Computed values

PBEsol+D3(BJ) run on SnGeSi₂O₈ (P3), under an applied pressure of 8 GPa finished: electron band mass = 0.67 m_0
DFT-PBEsol run on Ge3Si (P2/m) (remark: doubtful: it includes the strain energy of another functional's geometry) finished: formation enthalpy = 0.0 eV atom⁻¹
DFT-PBEsol run on cubic SrF2 (Fm-3m) finished: V/N = 16 A^3/atom [expt.: volume = 15.54 Å³/atom (diffraction)]
PET-OMAD-S (machine-learned potential) run on GaAlN2 (P3m1) finished: V/N = 11 A^3/atom
RPBE run on Sb₄SeTe₅, atomically thin sheet, in-plane strain: +0.5%, biaxial finished: calculated smallest valence-to-conduction band gap at the same k-point = 0.946 eV
PET-MAD-S 1.6+D3(BJ) (machine-learned potential) run on defect chalcopyrite HgIn₂Se₄ finished: formation enthalpy = -0.6 eV atom⁻¹
DFT-PBE run on Co4GeSi3 (R3), at 7.5 GPa finished: V/N = 11 A^3/atom
Tersoff (force field) run on GeSi₂ (Cm), uniaxially strained by -2% along [100] finished: V/N = 21 A^3/atom